Calculated properties

Calculations on MgZnPN₃ in No. 8 ((1+1) SL) with PET-OMat-S (machine-learned potential) yield an E_form of -0.72 eV/atom. Calculations on NpGa2 in P6/mmm with r2SCAN-L (remark: doubtful: it includes the strain energy of another functional's geometry) yield an E_form of -0.29 eV/atom. Calculations on PdNi₃ in No. 194 with GGA-PBEsol yield an E_form of 0.05 eV/atom. With r2SCAN meta-GGA, we obtain for aluminum niobate in No. 227 an E_form of -2.94 eV/atom. With PET-OMat-S (machine-learned potential), we obtain for La₂Co₂NiPt in No. 53 ((2+2) SL) an E_form of -0.37 eV/atom. With MS-PBEl, we obtain for TaNbAl₆ in No. 129 ((2+2) SL) an E_form of -0.38 eV/atom. Calculations on Hg₅ZnSe₂Te₄ in No. 156 with GGA-PBEsol yield an E_form of -0.20 eV/atom. Calculations on MnRhZn₂ in No. 123 with DFT-LDA (remark: doubtful: it includes the strain energy of another functional's geometry) yield an E_form of -0.08 eV/atom. Calculations on Ca₂PN₃ in No. 36 with SevenNet-0 (machine-learned potential) yield an E_form of -1.12 eV/atom. Calculations on MnPt4Ni3 in I4/mmm with vdW-DF2 (remark: doubtful: it includes the strain energy of another functional's geometry) yield an E_form of -0.02 eV/atom. With DFT-LDA, we obtain for Heusler MnCo₂Sn (remark: doubtful: it includes the strain energy of another functional's geometry) an E_form of -0.01 eV/atom. Measurements on MnCo2Sn (Fm-3m) find a formation enthalpy of -62.5 kJ/mol (give or take 0.029, at 298 K, by direct synthesis calorimetry). Calculations on Ru6Al5Ge in Cmmm with GGA-PBEsol yield an E_form of -0.59 eV/atom. With GGA-PBEsol, we obtain for NbW₅ in No. 12 an E_form of -0.05 eV/atom. With PET-MAD-S 1.6 (machine-learned potential), we obtain for discandium carbide in No. 227 an E_form of -0.62 eV/atom. With RPA@r2SCAN, we obtain for VRuCoPt in No. 47 an E_form of -0.30 eV/atom. With r2SCAN meta-GGA, we obtain for TiAu₂ in No. 139 an E_form of -0.49 eV/atom.